We ran PBEsol+D3(BJ) on tetragonal AsIn₂P in P-4m2 and found that its bulk modulus is 64 GPa. When a sheet of BiSbSe2Te is calculated with PBE+D3(BJ), the E_vac − E_CBM is 4.7 eV. When a sheet of InS (two layers, parallel, S over a hollow) is calculated with PBE+D3(BJ), the interlayer binding energy E_b of the two sheets is 0.289 J/m². In experiments on SrSnO3 (Pnma), the volume is 13.07 Å³/atom (diffraction). When cubic SrSnO3 in Pm-3m is calculated with PBE, the atomic volume is 14 Å^3/atom. We ran PBEsol on orthorhombic gallia in Cmc2₁ and found that its m_h* (harmonic average over directions) is 2.307 m_e. We ran MACE-MPA-0 (machine-learned potential) on monoclinic Ge₂Ni₂PtRuSi₂ in Pm (1 + 1 superlattice) and found that its Voigt–Reuss–Hill shear modulus is 62.51 GPa, its polycrystalline Young's modulus (Hill) is 166.2 GPa, its frequency of the highest optical mode at Γ in the computed cell is 396.2 1/cm, its Poisson's ratio (Voigt–Reuss–Hill average) is 0.329, its longitudinal acoustic velocity (polycrystalline average) is 5.225 km/s and its transverse sound velocity v_t of the polycrystalline aggregate is 2.638 km/s. We ran r2SCAN on monoclinic HfZrTi₂N₂ (hafnium zirconium titanium nitride) in Pm (1 + 1 superlattice) and found that its near-Fermi-level density of states (DOS, window half-width ≈ 0.4 eV) is 0.464 states/eV per atom. Experiment gives Zr (P63/mmc) a = 3.23, c = 5.15 Å (hcp, polycrystal, 97.6% purity, textured) and a density of 6.53 g/cm³ (hcp, 298 K, uncertain). When α-Zr in P63/mmc is calculated with PBEsol, the lattice parameter a is 3.179 Å, the c-axis length is 5.112 Å, the D_calc is 6.770 g/cm3, the average nearest-neighbor distance is 3.147 Å and the average nearest-neighbor distance around Zr (CN = 12) is 3.163 Å. When a two-dimensional crystal of BiGeS₄Sb (two layers, turned 180°, S over Ge) is calculated with rev-vdW-DF2, the interlayer binding energy E_b of the two sheets is 0.316 J/m². We ran optB88-vdW on HfZr2MoC2N2 in Cm (1 + 1 superlattice) and found that its near-Fermi-level density of states (DOS, window half-width ≈ 0.4 eV) is 0.462 states/eV per atom. When Cd3STeSe in Pmm2 (2 + 2 superlattice) is calculated with PBEsol, the formation enthalpy is -0.5 eV atom⁻¹. We ran SCAN on trigonal Hg₂STe₂Zn in P3m1 and found that its calculated electronic band gap is 0.0 eV. We ran PBE+D3(BJ) on a two-dimensional crystal of CSSiSn (two layers, turned 180°, Sn over Sn) (remark: doubtful) and found that its E_vac − E_F is 3.6 eV. We ran PBEsol on Ba2ZrTiO6 in P4/mmm (2 + 2 superlattice) and found that its m_e* is 0.66 m_e. When a two-dimensional crystal of gallium(II) selenide (two layers, turned 180°, Se over Se) is calculated with LAK, the ionisation energy is 5.9 eV. We ran PBE+D3(BJ) on a sheet of In2SeS (two layers, parallel, Se over a hollow) (remark: doubtful) and found that its ionisation energy is 6.0 eV.